Simulation summary

Crystal, Symmetry, Case, measured, Method, Remark, Result
Al4MnCu, P4/mmm, on the lattice of Ti4MnCu, -, hybrid DFT (HSE06), -, net spin moment 0.53 μB/atom
carborundum (SiC), "P3m1, no. 156", -, SiC (R3m): volume = 10.33 Å³/atom (diffraction), DFT (LDA), -, mean atomic volume 10.2 Å3/atom
Sn2Si2SbPAs2, C2, -, -, EV93, -, density of states within about 0.2 eV of the Fermi energy 0.140 states/eV per atom
LiBaOH, "P4/nmm, no. 129", -, -, MACE-MPA-0 (machine-learned potential), without LO-TO splitting, highest phonon wavenumber at q = 0 (without LO–TO splitting) 882 cm^-1